DFT results

Calculations on rock-salt NaBr(110) (12.5 Å film) with r²SCAN yield an electron affinity χ of 1.78 eV. When NaBr (Fm-3m) is measured, the electron affinity is 0.4 eV (experimental parameter quoted from the review by Poole et al.).
With GGA-PBEsol, we obtain for AgInTe2 (I-42d) a G_VRH of 14.47 GPa, an isotropic Young's modulus in the Voigt–Reuss–Hill (VRH) scheme of 39.16 GPa, a second-order elastic constant C11 of 56.28 GPa, a second-order elastic constant C12 of 38.69 GPa, a second-order elastic constant C13 of 38.77 GPa and a second-order elastic constant C33 of 55.91 GPa.
Calculations on a (100) surface slab of Ti2WSi6 (about 8 Å thick ({001} on the underlying tetragonal axes), with Ge for the outermost Si) with r²SCAN yield an average DOS within approximately ±0.2 eV of the Fermi level of 0.493 states/eV per atom.
With GGA-PBE, we obtain for ordered Sc0.5Al0.5N (Cm, monoclinic) (remark: doubtful) a direction-averaged hole mass m_h (harmonic mean) of 1.476 m₀.
With GGA-PBEsol, we obtain for a neutral Nb-site vacancy in NbMoN2 (P-6m2, hexagonal) (48-atom cell, from the pure elements) an E_form of 0.69 eV.
With GGA-PBE, we obtain for a Zn-for-Ga substitution (site 1 of 4) in ordered Ga0.5Al0.5As0.375Sb0.625 (P1, triclinic) (1 in 8) a unit-cell parameter a of 4.217 angstrom, a length of lattice vector b of 7.407 angstrom, a lattice parameter c of 14.68 angstrom, an average distance from the dopant site to its 4 nearest neighbors of 2.593 angstrom and a volume change per atom of -0.630 %.
Calculations on orthorhombic perovskite SrZrO3 (Pnma, orthorhombic) with MACE-MPA-0 (machine-learned potential) yield an average volume per atom of 14.4 Å³ per atom. Experimentally, it has a volume of 13.79 Å³/atom (diffraction).
Calculations on a 2D sheet of Si3H (with F for the outermost H) with HSE yield a computed bandgap of 1.58 eV.
Calculations on a Sb-for-Mo substitution (site 2 of 3) in a sheet of TaMo3Se8 (1 in 9) with r²SCAN yield a vacuum work function of 5.35 eV.
Calculations on HfTa2Ge4Si2 (P2, monoclinic) with PET-OMat-S (machine-learned potential) yield an average volume per atom of 16.3 Å³ per atom.
With r²SCAN, we obtain for Li2IrGa (F-43m, cubic) an average DOS within approximately ±0.2 eV of the Fermi level of 0.272 states/eV per atom and an average band velocity magnitude at E_F of 8.834 10⁵ m/s.
Calculations on TaN(11-20) (P-6m2, hexagonal) (8.7 Å film) with LDA yield a computed bandgap of 0.00 eV. Measurements on bulk TaN (ε, hexagonal, P-62m) find a band gap of 0 eV (a metal, no gap).
Calculations on a Si-for-Ga substitution (site 3 of 4) in ordered GaAs0.25Sb0.75 (R3m, rhombohedral) (25% Si) with GGA-PBE yield an average DOS within approximately ±0.4 eV of the Fermi level of 0.251 states/eV per atom.
With GGA-PBEsol, we obtain for HfTiO4 (I41/a) (remark: doubtful) a lattice parameter c of 10.32 angstrom.
With RPBE, we obtain for the (11-20) surface of TiSiC2 (P3m1) (8.1 Å film) an electron affinity χ of 3.18 eV.
With GGA-PBEsol, we obtain for a neutral La-site vacancy in rhombohedral perovskite LaGaO3 (30-atom cell) an average outward displacement of the defect's nearest neighbors of 0.196 angstrom and a largest displacement of a host atom of 0.196 angstrom.